[r2SCAN+rVV10] amorphous Al2O3 with 7.2 F per nm², reaction AlCl2* + F* → Al vacancy + AlFCl2(g) at a top Al atom (originally bonded to 2 O and 2 F), 1.11 nm² cell (remark: not checked against measurements; a state may be metastable; one patch of a glass that a learned potential made; the surface is metastable, as it has a lower form): energy required for desorption of the etch product = 3.12 eV
[harmonic transition-state theory on r2SCAN+rVV10//rev-vdW-DF2] SiBr3I* → SiBr2I* + Br* on the Si-terminated tetragonal MoSi2(112) surface (remark: the same calculation in rev-vdW-DF2 missed its lab check on barriers; an adsorbate has partly split): log10 of the rate constant of the forward reaction in s⁻¹ at 200 °C = 10.8, log10 of the rate constant of the forward reaction in s⁻¹ at 300 °C = 11.0, log10 of the rate constant of the forward reaction in s⁻¹ at 400 °C = 11.2
[HSE06 on r2SCAN geometries] amorphous InGaZnO4 of low density (5.24 g/cm³), O atom (bonded to 2 In and 1 Zn at 1.99 to 2.09 Å), defect-free, quenched sample 7 (remark: such values missed their lab check; a learned potential made the glass): C_Q (e²qQ/h) of ¹⁷O = 5.43 MHz
[harmonic transition-state theory on optB88-vdW//rev-vdW-DF2] elementary step CH3NH* → CH3N* + H* on the Ni-terminated (100) surface of δ-Ni2Si (axes b < a < c) (remark: the same calculation in rev-vdW-DF2 missed its lab check on barriers): log10 of the rate constant of the forward reaction in s⁻¹ at 200 °C = -1.0, log10 of the rate constant of the forward reaction in s⁻¹ at 300 °C = 1.5, log10 of the rate constant of the forward reaction in s⁻¹ at 400 °C = 3.2, common logarithm of the rate constant of the back reaction in s⁻¹ per site, at 300 °C and unit coverages = 4.6
[r2SCAN+rVV10] MoOCl4 adsorbed on bare NiSi(010), in the setting Pnma, whose b is the shortest axis, coverage 0.89 per nm², reacted: split into MoOCl3 (on Ni and Si) and Cl (on Si), 1 Mo-Cl bond opened (remark: not checked against measurements; the thin slab distorts; the surface is metastable, as it has a lower form; other products may be lower): reactive adsorption energy from the gas (negative if exothermic) = -4.64 eV
[transition-state theory on optB88-vdW//r2SCAN+rVV10] bare CoSi2(111), ending in a Si-Co-Si trilayer, reaction SiMe3(NMe2) → SiMe3* + NMe2* (SiMe3(NMe2) = (dimethylamino)trimethylsilane), 1.10 nm² cell, gas at 10 Pa (remark: r2SCAN+rVV10 missed its lab check on sticking probabilities; the product can fall back, so it assumes a further step that takes 1 s; with estimated vibrations): log10(r_net / s⁻¹) per site at 150 °C, competing reactions neglected = -6.9, log10(r_net / s⁻¹) per site at 250 °C, competing reactions neglected = -8.3, log10(r_net / s⁻¹) per site at 350 °C, competing reactions neglected = -9.2, log10(r_net / s⁻¹) per site at 450 °C, competing reactions neglected = -9.8
[r2SCAN ΔSCF] monoclinic HfO2 [P21/c, #14], Au-on-Hf substitution, charge -1, atom: Au with 4 O at 1.96 to 2.03 Å, part of the defect (remark: such values missed their lab check, which had only other elements; the frozen core may make Au's shifts too large): Au 4f core-level binding energy shift relative to substitutional Au on the Hf site in charge state -3 = 2.72 eV, initial-state component of the Au 4f XPS chemical shift, referenced to gold substituting for hafnium in the -3 charge state = 3.09 eV, final-state component of the Au 4f CLS (vs. Au_Hf with q = -3) = -0.37 eV
[RPBE ΔSCF on r2SCAN+rVV10 geometries] (2×2) phase of fcc-site O on Ir(111) at 1/4 ML coverage, surface Ir atom (bonded to 9 Ir, and to Cl of the adsorbate; 1.2 Å below the adsorbate-free surface's top heavy atom; one of 2 alike) beside intact adsorbed HfCl4, surface coverage 0.98 nm⁻² (remark: its lab check passed, but had no case like this): Ir 4f7/2 binding energy (referenced to the Fermi level, calibrated to one measured line) = 60.47 eV, Ir 4f7/2 chemical shift referenced to the substrate's own Ir 4f7/2 line = -0.34 eV
[transition-state theory on rev-vdW-DF2//r2SCAN+rVV10] amorphous TiO2 with 4.1 OH/nm², tricarbonyl(trimethylenemethane)ruthenium adsorbed on a full inhibitor layer of acetic acid (bound by AcOH + OH* → C2H3O2* + H2O; 4.1 per nm²), 1.46 nm² surface unit cell, gas-phase pressure of 10 Pa (remark: not checked against measurements; one patch of a glass that a learned potential made; with estimated vibrations): log10(θ) at adsorption-desorption equilibrium for the intact molecule, 250 °C, reactions ignored = -7.9
[PBEsol ΔSCF on r2SCAN+rVV10 geometries] (0001)-oriented β-Si3N4 with surface concentrations of 6.0 × 10¹⁴ NH2/cm² and 6.0 × 10¹⁴ NH/cm², C atom (in C9H21O3Ti; bonded to H, O and 2 C; one of 3 alike) of the adsorbed product of the step N-H* + Ti(OiPr)4 → N-Ti(OiPr)3* + iPrOH, surface coverage 0.67 nm⁻² (remark: not checked against measurements; the product may have lower forms): core-level C 1s binding-energy shift (relative to C bonded to H, O and 2 C in gaseous Ti(OiPr)4) = -1.14 eV
[DFT (r2SCAN)] non-crystalline In-Zn oxide of metal composition In:Zn = 1:3, O atom (bonded to 1 In and 3 Zn; 2.70 Å from the defect) at interstitial H (charge -1; as H on metal; nearest metals Zn at 1.6 Å, Zn at 1.9 Å, In at 2.7 Å, Zn at 2.9 Å and Zn at 2.9 Å) (remark: such values missed their lab check; a learned potential made the glass; usually not the lowest form at this charge; includes a lasting rearrangement of the glass; the sign means little, as η is near 1): C_Q (e²qQ/h) of ¹⁷O = 2.37 MHz, η (EFG) = 0.94
[transition-state theory on PBE0-D3(BJ)] gas-phase reaction BCl2(NHEt) → BHCl2 + HN=CHMe (remark: not checked against measurements): log10 of the high-pressure-limit rate constant in s⁻¹ at 200 °C = -13.4, log10 of the high-pressure-limit rate constant in s⁻¹ at 300 °C = -8.8, log10 of the high-pressure-limit rate constant in s⁻¹ at 400 °C = -5.5
[rev-vdW-DF2] CH3C adsorbed on IrSi(011) with Si termination (axes b < a < c), A = 1.57 nm²: electron work function at a surface coverage of 0.6 nm⁻² = 4.54 eV, adsorbate Bader charge, averaged over the adlayer, at 0.6 adsorbates/nm² = -0.10 e, electron work function at a surface coverage of 2.5 nm⁻² = 4.41 eV, adsorbate Bader charge, averaged over the adlayer, at 2.5 adsorbates/nm² = -0.86 e
[r2SCAN ΔSCF] 3C-GaP, P-on-Ga antisite defect, charge 0, atom: P with 3 Ga at 2.32 Å, 2.2 Å from the defect (remark: such values missed their lab check, which had only other elements): P 2p core-level binding energy shift from the defect-free crystal = -0.85 eV, initial-state contribution to the P 2p core-level shift relative to the perfect crystal = -0.87 eV, final-state contribution to the P 2p core-level shift relative to the perfect crystal = 0.02 eV
[RPBE at r2SCAN's lattice] ordered Hf0.5Zr0.5O2 [Pc, #7], C-on-O substitution, polar orthorhombic phase, Hf and Zr in alternate (001) planes, charge +2, at a 4-fold site of O, C1 symmetry, local vibrational mode: the highest of 2, mainly a stretch of O-C (remark: its lab check passed, but had no case like this): harmonic wavenumber ν̃ = 854 cm⁻¹
[RPBE] W [Im-3m, #229], lattice vacancy, bigger simulation cell, 250 atomic sites (remark: the same calculation in r2SCAN missed its lab check on diffusion in compounds, but not in pure metals): barrier height for migration = 1.67 eV
[B3LYP-D4/C-PCM with no outer waters] [Pt(C3H4N2)(H2O)3]2+ in water, square planar, singlet, ligand bound by 1 ring N, protonated at ring N; ligand, in any protonation state: pyrazole: bond length d(Pt–N) to the ligand's ring donor atom = 1.989 Å, shortest Pt–O(water) distance = 2.043 Å, maximum Pt–O(water) bond length = 2.074 Å
[r2SCAN+rVV10//rev-vdW-DF2] VSi2 [P6222, #180], (11-20) facet, outer planes as cut: VSi2/V2Si2/Si2/VSi2 at depths of 0.0/1.1/1.2/2.3 Å (remark: not checked against measurements): work function = 4.49 eV [lab value: VSi2 (P6422): work function 4.63 eV (photoemission in ultrahigh vacuum)]
[RPBE//rev-vdW-DF2] reaction Rh(EtCp)* + O* → Rh(cyclo[C(CHCH3)CHCHCHCH])* + OH* on Rh(211): E_TS − E_IS, with the reactants adsorbed separately as the initial state = 1.00 eV
[r2SCAN with HSE06 band edges] c-BN, interstitial Cu (remark: a lower state may be missing; less sure for a partly filled d or f shell; the host's gap may be too narrow): (+2/+1) charge transition level above the VBM = 0.40 eV, (+2/+1) charge transition level below the CBM = 5.39 eV
[r2SCAN+rVV10] Si(100)-(2×1), with one F on each dimer atom, etch step (*Ge)SiF3 + HF(g) → *GeH + SiF4(g) (HF breaking the last Si-Ge back bond; once the site has reacted with 2 F2; Ge in place of three of the site's Si neighbours), 1.18 nm² cell: equilibrium length of the newly formed Ge-H bond in the optimized product structure = 1.52 Å
[HSE06 on r2SCAN geometries] TiAlN2 [I41/amd, #141], Ag interstitial migration, ordered alloy (remark: not checked against measurements; a hybrid on so coarse a k-mesh is unreliable in a metal): 3D migration barrier = 1.41 eV
[ωB97M-V//PBE0-D3(BJ)] gas-phase reaction TiCp(NH2)3 → TiCp(NH2)2 + NH2 (remark: not checked against measurements; unsure, as CCSD(T) disagrees): DH_298 (bond dissociation enthalpy) = 296.2 kJ/mol, Gibbs free energy change of the reaction at 298 K and 1 bar = 242 kJ/mol, Gibbs free energy change of the reaction at 500 K and 1 bar = 206 kJ/mol, Gibbs free energy change of the reaction at 700 K and 1 bar = 170 kJ/mol
[scalar-relativistic MP2] pair of neutral Cr and Ir atoms in vacuum, lowest-lying state found, measured from the free-atom dissociation limit (remark: not checked against measurements; lacks spin-orbit coupling, which matters here; far from CCSD(T), as second order isn't enough): interaction energy at a separation of 1.3 Å = 22.40 eV, interaction energy at a separation of 1.4 Å = 10.09 eV, interaction energy at a separation of 1.5 Å = 3.343 eV, interaction energy at a separation of 1.6 Å = -0.862 eV
[harmonic transition-state theory on RPBE//rev-vdW-DF2] the reaction RuCp2* + H* → Ru(Cp)* + CpH* on Ru(0001) precovered with 10.1 H per nm², 1.59 nm² cell (remark: the search may have missed a lower arrangement of the layer; the path may rise further; only an estimate, as no saddle converged; may be too fast, as any rise to the separated fragments isn't counted): log10 of the forward rate constant in site⁻¹ s⁻¹ at 200 °C and unit coverages = -4.0, log10 of the forward rate constant in site⁻¹ s⁻¹ at 300 °C and unit coverages = -1.0, log10 of the forward rate constant in site⁻¹ s⁻¹ at 400 °C and unit coverages = 1.2
[PBE0-D3(BJ)//ωB97X-D3(BJ)] the gas-phase dissociative electron attachment e⁻ + SnH3Ph → SnH3 + Ph⁻ (remark: not checked against measurements): thermochemical threshold at 0 K = 2.27 eV
[CCSD(T)//ωB97X-D3(BJ)] gaseous Nb(O)H, name: hydridooxoniobium (remark: not checked against measurements): vertical ionisation energy (VIE) = 7.59 eV, IE_ad = 7.56 eV, E(neutral) − E(anion) with both at the neutral equilibrium geometry = 1.07 eV
[r2SCAN ΔSCF on r2SCAN+rVV10 geometries] bare RuAl(110), O atom (bonded to C, and to Al and Ru of the surface) of intact adsorbed acetic acid, coverage 1.00 per nm² (remark: not checked against measurements): O 1s core-electron binding energy shift (ΔCEBE) relative to O bound to C in an isolated AcOH molecule once the adsorbate-free substrate's work function is added = -1.98 eV, initial-state contribution to the O 1s core-level shift relative to O bonded to C in gas-phase AcOH, with the work function of the adsorbate-free surface added = 1.98 eV, final-state contribution to the O 1s core-level shift relative to O bonded to C in gas-phase AcOH, with the work function of the adsorbate-free surface added = -3.96 eV
[rev-vdW-DF2] CHCO on Mo(111): nearest-neighbour C_ads–Mo_surf distance = 2.23 Å, nearest-neighbour O_ads–Mo_surf distance = 2.02 Å, length of the C–H bond in the adsorbed state = 1.13 Å, r(C–C) within the adsorbate = 1.48 Å, length of the C–O bond in the adsorbed state = 1.36 Å
[r2SCAN+rVV10] wurtzite-type AlN with gadolinium substituted on 8.33% of the cation sites, (0001)-oriented film at +3% epitaxial strain, biaxial, one Al44Gd4N48 special quasirandom structure, uniform switching through the hexagonal layered (h-BN-type) phase (remark: not checked against measurements): energy barrier to polarisation reversal, ΔE_b = 225.9 meV per formula unit, energy of the switched state relative to the initial state, with the dopant sites unchanged = 0.7 meV per formula unit
[PBEsol ΔSCF on r2SCAN+rVV10 geometries] amorphous SiO2 with 4.1 OH per nm², N atom (in H8NSi3; bonded to 3 Si) of the adsorbed product of the step O-H* + SiH3(NSi2H6) → O-SiH2(NSi2H6)* + H2, coverage 0.69 per nm² (remark: its lab check passed, but had no case like this; one small patch, and a learned potential made the glass; the surface is metastable, as it has a lower form; the product may have lower forms): binding energy E_b of the nitrogen 1s level with respect to the vacuum level of the surface without adsorbates (calibrated to one measured line) = 403.69 eV
[DFT (r2SCAN)] GaSb [F-43m, #216], coherent twin boundary on (111), rotation-type twin, equibiaxial in-plane tensile strain of 2%, twin-to-twin separation 35 Å (remark: not checked against measurements): calculated band gap reduction = 0.051 eV, valence band maximum relative to that of the perfect crystal = 0.047 eV, conduction-band-edge shift with respect to the defect-free crystal, ΔE_CBM = -0.003 eV